RbKZn$_{2}$P$_{2}$ [No. 164]
functional: DFT-r2SCAN
atomic volume: 25.1 A^3/atom

As$_{4}$Te$_{3}$ [No. 166], P = 1.5 GPa
functional: r²SCAN+D3(BJ)
atomic volume: 24.8 A^3/atom

SrAg2GaIn [Imm2]
functional: DFT-PBEsol
atomic volume: 22.8 A^3/atom

ordered HfGa$_{0.5}$Al$_{1.5}$ [No. 166]
functional: PET-OMAD-S (machine-learned potential)
atomic volume: 16.7 A^3/atom

Sc2Se2Te [Immm]
functional: BEEF-vdW
atomic volume: 27.6 A^3/atom

Te$_{4}$AsP$_{3}$I$_{4}$ [No. 156]
functional: rVV10
atomic volume: 31.2 A^3/atom

Mg$_{2}$AgGaTe$_{4}$ [No. 121], under uniaxial strain of +1.5% in the [001] direction
functional: PET-OMAD-S (machine-learned potential)
atomic volume: 31.8 A^3/atom

In$_{2}$O$_{3}$ [No. 12], under uniaxial strain of -3% in the [100] direction
functional: PET-OMAD-S (machine-learned potential)
atomic volume: 12.2 A^3/atom
experimental value: unstrained In2O3 (R-3c): volume 12.61 Å³/atom (diffraction)

CdGa4P4Te [R3m]
functional: DFT-r2SCAN
atomic volume: 22.6 A^3/atom

HfNbGe$_{2}$ [No. 44]
functional: MS-PBEl
atomic volume: 19.1 A^3/atom

tetragonal rutile VO$_{2}$, P = 2.5 GPa
functional: DFT-PBEsol
atomic volume: 9.5 A^3/atom
experimental value: VO2 (P42/mnm) at ambient pressure: volume 9.77 Å³/atom (diffraction)

BaSrI$_{3}$Cl [No. 160]
functional: DFT-PBEsol
atomic volume: 40.3 A^3/atom